DFT results

According to r2SCAN, Th2N2Se (P-3m1) has an average volume per atom of 20.3 Å3/atom.

At the r2SCAN+rVV10 level, Li2Al2TeO7 (R32) shows an average volume per atom of 12.6 Å3/atom.

At the r2SCAN level, Sr3NiCu2 (C2/m, no. 12) shows an average volume per atom of 30.4 Å3/atom.

At the HSE06+D3 level, BeAl3As3I2 (C222_1, no. 20) shows an average volume per atom of 24.8 Å3/atom.

At the r2SCAN+rVV10 level, Cs2Ag3TeBr3 (Pmm2, no. 25) shows an average volume per atom of 32.7 Å3/atom.

According to r2SCAN, Na2CaMg (P4mm) has an average volume per atom of 34.4 Å3/atom.

According to r2SCAN, gamma-Nb4N3 has an average volume per atom of 11.9 Å3/atom.

At the r2SCAN level, Ta3Si (P4_2/n, no. 86) shows an average volume per atom of 16.8 Å3/atom.

At the r2SCAN level, RbYO2 (R-3m, no. 166) shows an average volume per atom of 17.1 Å3/atom.

At the r2SCAN level, Ce2CoGe (Pmmn, no. 59) shows an average volume per atom of 22.5 Å3/atom.

According to r2SCAN+rVV10, Ti4Re2Hg (P4/nmm, no. 129) has an average volume per atom of 16.4 Å3/atom.

According to r2SCAN, CsAlTiO4 (F-43m, no. 216) has an average volume per atom of 19.7 Å3/atom.

At the r2SCAN level, PrCo2As2 (I4/mmm, no. 139) shows an average volume per atom of 16.8 Å3/atom.

At the r2SCAN+rVV10 level, Sn2OIF (Cmme, no. 67) shows an average volume per atom of 21.8 Å3/atom.

At the PBE level, CuAl4Sb3Te2 (C2, no. 5) shows an average volume per atom of 29.4 Å3/atom.

At the HSE06+D3 level, Na2PbHg3Cl12 (C2/m, no. 12) shows an average volume per atom of 26.6 Å3/atom.

According to r2SCAN+rVV10, Ba2ZnN2 (Ibam) has an average volume per atom of 18.8 Å3/atom. When Ba2ZnN2 (I4/mmm) is measured, the volume is 22.51 Å³/atom (diffraction).

At the r2SCAN level, LiZnVO4 (Pna2_1, no. 33) shows an average volume per atom of 12.9 Å3/atom.

According to r2SCAN, ZrSBr (I-4m2, no. 119) (spin-unpolarized) has an average volume per atom of 25.9 Å3/atom.

According to r2SCAN, rhombohedral YOF (R-3m, no. 166) has an average volume per atom of 13.1 Å3/atom. Measurements on YOF (R-3m) find a volume of 13.10 Å³/atom (diffraction).

At the r2SCAN+rVV10 level, LiRhO2 (I4_1/amd, no. 141) shows an average volume per atom of 9.4 Å3/atom.

At the r2SCAN level, C5H3O4 (P2_1/c, no. 14) shows an average volume per atom of 11.2 Å3/atom.

At the optB86b-vdW level, KInO2 (R-3m, no. 166) shows an average volume per atom of 14.6 Å3/atom.

According to PBE, Ba3Mo4Ir2P6 (I4/mmm, no. 139) has an average volume per atom of 20.8 Å3/atom.

According to r2SCAN, Sr4P6N12S (I-43m, no. 217) has an average volume per atom of 15.0 Å3/atom.

At the r2SCAN level, Ir3Te6Se2 (R-3) shows an average volume per atom of 23.5 Å3/atom.

At the r2SCAN+rVV10 level, adamite (Zn2(AsO4)(OH)) shows an average volume per atom of 11.7 Å3/atom. Experimentally, Zn2(AsO4)(OH) (Pnnm) has a volume of 11.88 Å³/atom (diffraction).

According to r2SCAN, Ba2YNbO5(O2) (Cm, no. 8) has an average volume per atom of 14.6 Å3/atom.

At the r2SCAN level, Hf5Sn2N4 (P-3m1, no. 164) shows an average volume per atom of 14.6 Å3/atom.

At the r2SCAN level, KSrTaO4 (I4mm, no. 107) shows an average volume per atom of 14.7 Å3/atom.

According to r2SCAN, half-Heusler TaPtGa has an average volume per atom of 18.2 Å3/atom.

At the r2SCAN level, LaTi3SnSb3 (Fmm2, no. 42) shows an average volume per atom of 23.1 Å3/atom.